{"formula": "SiO2", "sg": "P6222", "xc": "PBE0@PBE", "computed smallest direct gap [eV]": 8.331, "experiment": "SiO2 (P42/mnm): optical gap = 8.75 eV (single crystal, 290 K, optical absorption threshold)"}
{"formula": "FeCo₃", "sg": "C2/m", "xc": "GGA-PBE", "volume [Å³ per atom]": 11}